cubic GaSb (110) surface, 8.8 Å film by DFT-PBE => E_vac − E_CBM 4.02 eV; vs measured: electron affinity = 4.06 eV (single crystal, (110) face, photoelectric threshold minus gap)
ordered In0.25Ga0.75Sb [P-43m, cubic] by DFT-PBE => shear modulus (VRH average) 24.15 GPa, VRH Young's modulus 60.85 GPa, ω_max(Γ) of the simulation cell 196.4 cm^-1, excess enthalpy over a mechanical mixture of F-43m InSb and F-43m GaSb 13.02 meV per atom, Poisson's ratio (Hill) 0.260, calculated Vickers hardness (empirical relation) 3.646 GPa
strontium calcium silicide SrCaSi [Pnma, orthorhombic], (001) facet, 18.0 Å film by DFT-PBE => ionization energy 1.57 eV
titanium niobium germanide TiNbGe2 [Cmmm, orthorhombic] by DFT (LDA) (remark: doubtful: it includes the strain energy of another functional's geometry) => E_form -0.42 eV per atom
ordered Ge0.2Si0.8 [Cm, monoclinic] by DFT-PBE => unit cell dimension a 6.773 angstrom, lattice parameter b 3.911 angstrom, lattice parameter c 16.11 angstrom
Na2SO4-V (010) surface, 12.2 Å film by DFT-PBEsol => ionization energy 6.42 eV
Zn2PBr [R3m, rhombohedral] by DFT (LDA) => volume 22.3 Å³/atom
ordered In0.75Ga0.25N [P-43m, cubic] by GFN1-xTB (tight binding) => volume 16.1 Å³/atom
Ga2NP (11-20) surface [P3m1, trigonal], 5.3 Å film by DFT-PBEsol => ionization energy 5.42 eV
hafnium aluminum nitride Hf5AlN8 [I-4m2, tetragonal], far pair by hybrid DFT (HSE06) (remark: doubtful: the moment doesn't fit the electron count, so bands are partly filled on this k-mesh) => calculated largest gap near EF 2.077 eV, calculated highest occupied to lowest unoccupied eigenvalue gap 0.000 eV, total spin magnetic moment of the cell 0.500 μB, maximum local spin moment 0.030 μB
Pd2Au [Cmcm], (001) surface, 9.9 Å film by MACE-MPA-0 (machine-learned potential) => surface energy 1.36 J m-2
Hf2PtNiGe2 [R3m], (11-20) surface, 8.4 Å film by DFT-PBE => ionization energy 4.08 eV
W2MoSi5Ge [P1, triclinic] by DFT-PBE => E_form -0.25 eV per atom
hafnium oxide HfO2 [P4_2/nmc, tetragonal], (100) facet, 5.4 Å film by DFT-PBE => average nearest-neighbor distance 2.062 angstrom, slab thickness between the outermost nuclei 3.873 angstrom, shortest interatomic distance 2.041 angstrom
zirconium silicide ZrSi2 [Cmcm, orthorhombic] by DFT-PBE => unit cell dimension a 3.704 angstrom, lattice parameter b 14.78 angstrom, lattice parameter c 3.680 angstrom, crystal density 4.862 g/cm3, average nearest-neighbor distance 2.584 angstrom, shortest interatomic distance 2.421 angstrom; vs measured: a = 3.697, b = 14.74, c = 3.666 Å (powder, Debye-Scherrer X-ray diffraction, on the paper's own axes), density = 4.88 g/cm³ (orthorhombic, theoretical density)
ordered Cd0.8Hg0.2S [R3m, rhombohedral] by DFT-PBEsol => wavenumber of the lowest-lying optical phonon at the Brillouin zone centre (negative if imaginary) 22.71 cm^-1
cobalt silicide Co3Si2 [P-6m2, hexagonal], (11-20) facet, 3.8 Å film by DFT (LDA) => net spin moment 0.27 μB/atom
WSeTe [P-6m2, hexagonal], under -0.5% of biaxial strain in the (0001) plane by rev-vdW-DF2 => unit cell dimension a 3.398 angstrom, lattice parameter c 13.64 angstrom
orthorhombic NiGe [Pnma], (100) surface, 10.8 Å film by DFT-PBEsol (remark: doubtful: it includes the strain energy of another functional's geometry) => surface energy 2.07 J m-2
tiemannite (HgSe), point defect Hg_Se^{0}, 32-atom cell, Hg-rich by DFT (LDA) (remark: doubtful: it includes the strain energy of another functional's geometry) => E_f 1.46 eV
hafnium titanium nitride HfTi2N3 [I4/mmm, tetragonal], (110) facet, 4.3 Å film by WC => density of states within about 0.2 eV of the Fermi energy 0.385 states/eV per atom
ordered PtGe0.5Si0.5 (010) surface [P2_1/m, monoclinic], 3.7 Å film by DFT (LDA) (remark: doubtful: it includes the strain energy of another functional's geometry) => surface energy 1.24 J m-2
intermetallic Fe2Co, thin (001)-oriented layer, about 12 Å thick ({110} on the underlying cubic axes), with Ru for the outermost Fe by PW91 => net spin moment 1.51 μB/atom
ordered W0.5Mo0.5Se0.5Te1.5 [P3m1, trigonal], point defect W_Se^{0}, 24-atom cell by DFT-PBE (remark: doubtful) => total spin magnetic moment of the cell 0.147 μB, maximum local spin moment 0.049 μB